Calculated properties

When AlAsO3 (R-3, no. 148) is calculated with r2SCAN and r2SCAN+rVV10, the static dielectric constant κ is 7.0. When MoSb4O12 (I4/mmm, no. 139) is calculated with r2SCAN+U and HSE06, the static dielectric constant κ is 12.0. We ran r2SCAN and r2SCAN+rVV10 on C8H10K2N2Zn (C2/c, no. 15) and found that its static dielectric constant κ is 4.3. We ran r²SCAN on AgB4O6F (C2, no. 5) and found that its static dielectric constant κ is 5.1. When Ag2O3 (Fdd2, no. 43) is calculated with r²SCAN, the static dielectric constant κ is 13.0. When GeO2 (Ama2, no. 40) is calculated with r²SCAN, the static dielectric constant κ is 4.9. Experiment gives GeO2 (P42/mnm) a static permittivity of 14.5 (single crystal, in the basal plane, infrared reflectance). We ran r2SCAN and r2SCAN+rVV10 on K2CuAs (Cmcm, no. 63) and found that its static dielectric constant κ is 10.1. We ran r2SCAN and HSE06 on KO3 (I4/mcm, no. 140) and found that its static dielectric constant κ is 4.7. We ran r²SCAN on BiAu3O6 (C2/m, no. 12) and found that its static dielectric constant κ is 20.4. When NaCl-type RbBr is calculated with r2SCAN and r2SCAN+rVV10, the static dielectric constant κ is 4.5. Measurements on it find a static permittivity of 4.9 (infrared reflectivity oscillator fit). When Cd2SiO4 (Fddd, no. 70) is calculated with r²SCAN, the static dielectric constant κ is 10.8. We ran r2SCAN and r2SCAN+rVV10 on CaNb2F12 (C2) and found that its static dielectric constant κ is 5.8.